When anatase-type ZrO2 [I41/amd] (-1.5% axial strain in the [001] direction) is calculated with PBEsol, the calculated band gap is 3.82 eV. When unstrained ZrO2 (P21/c) is measured, the band gap is 5.5 eV.